Computed values

PBEsol predicts that Ga4 In1 Ir1 Nd1 (space group P4/mmm, No. 123) has a magnetization M of 0.5 μB per atom.
rVV10 gives CuSF (space group C2/m) a heat of formation of -0.8 eV per atom.
HSE06 gives Mg2Hg3Zn2Se7 (space group R3m) a calculated energy gap of 0.9 eV.
HSE06 predicts that Cs2 Na1 O4 Sb1 (space group I4̄, No. 82) (at p = 1.5 GPa) has a calculated energy gap of 4.6 eV.
MGGAC gives Ti4ZrSe10 (space group P-3m1) (remark: doubtful: so small a gap may close between the k-points) a calculated energy gap of 0.1 eV.
HSE06 gives Cu1 La1 S3 Sr1 (space group Cmcm, No. 63) ([010] axis strained by +1.6%, remaining dimensions unchanged) a calculated energy gap of 2.3 eV. Experimentally, unstrained Cu1 La1 S3 Sr1 (alloy, Pnma) has a band gap of 1.86 eV (diffuse reflectance).
rVV10 predicts that Br2 Mn1 (space group C2/m, No. 12) has a V/N of 27 A^3/atom.
LDA gives Fe1 Mg2 Pt3 (space group P4/mmm, No. 123) a density of states within about 0.2 eV of the Fermi energy of 0.898 states/eV per atom, a spin polarization near the Fermi level of -64.53 % and a highest spin moment of any atom of 3.033 μB.